Calculated properties

a (11$\bar{2}$0)-oriented rhombohedral InGa$_{2}$Al$_{2}$Sb$_{5}$ surface in #160 (8.8-Å-thick slab) was studied in DFT (PBEsol), where its theoretical band gap E$_{g}$ equals 0.63 eV. Within SevenNet-l3i5 (machine-learned potential), the (11-20) surface of CdScInO4 in R3m (7.0 Å film) is found to have a surface energy σ of 0.88 J m⁻². Within DFT (PBE), orthorhombic MoWSi$_{4}$ in #65 is found to have a D$_{calc}$ of 7.960 g cm⁻³, a mean nearest-neighbour distance of 2.608 Å, a cell length a of 4.558 Å, a cell length b of 7.871 Å, a c lattice constant of 4.560 Å and a mean interatomic distance between tungsten and its 10 nearest neighbouring atoms of 2.627 Å. a (001)-oriented tetragonal scheelite BiVO$_{4}$ surface (5.8-Å-thick slab) was studied in PBE+U, where its electron affinity (EA) equals 4.32 eV. a (001)-oriented orthorhombic W$_{2}$MoSi$_{6}$ surface in #21 (13.3-Å-thick slab) was studied in DFT (PBEsol), where its work function φ equals 4.23 eV. monoclinic KLiMnO$_{2}$ in #12 was studied in DFT-LDA, where its highest spin moment of any atom equals 4.158 Bohr magnetons. Within hybrid DFT (HSE06), a neutral Si-site vacancy in tetragonal SnSiS$_{4}$ in #115 (24-atom host supercell) (remark: doubtful: the moment doesn't fit the electron count, so bands are partly filled on this k-mesh) is found to have a theoretical largest spacing between adjacent energy levels near the Fermi level of 0.576 eV, a theoretical occupied-unoccupied gap of 0.000 eV, a cell spin magnetic moment of 3.5 Bohr magnetons and a highest spin moment of any atom of 0.443 Bohr magnetons. orthorhombic CaZrTe$_{3}$ in #62 was studied in PET-MAD-S 1.6 (machine-learned potential), where its Hill-averaged shear modulus G$_{H}$ equals 20.53 GPa, its E$_{VRH}$ equals 53.26 GPa and its max. Γ phonon freq. (computed cell) equals 215.7 cm⁻¹. A neutral Ni-on-Sn antisite defect (11-fold site) in hexagonal Ni$_{7}$Sn$_{4}$ in #187 (33-atom host supercell) was studied in DFT (PBE), where its electronic DOS in a window of about ±0.4 eV centered on the Fermi energy equals 0.748 states/eV per atom and its spin polarization near E$_{F}$ equals -4.14 %. Within DFT (r2SCAN), spinel MnRh$_{2}$O$_{4}$ is found to have a cell length a of 8.617 Å. Measurements on it find a = 8.613 Å (powder, diffraction). Within PBE+D2, a sheet of 1T-SnS$_{2}$ (2L) is found to have a theoretical direct band gap of 1.736 eV. Experimentally, bulk SnS2 (CdI2 type (C6), P-3m1) has a smallest direct gap of 2.88 eV (direct transition, optical absorption). a (001)-oriented monoclinic NiWO$_{4}$ surface (5.0-Å-thick slab) was studied in DFT (PBE), where its surface energy σ equals 0.82 J m⁻².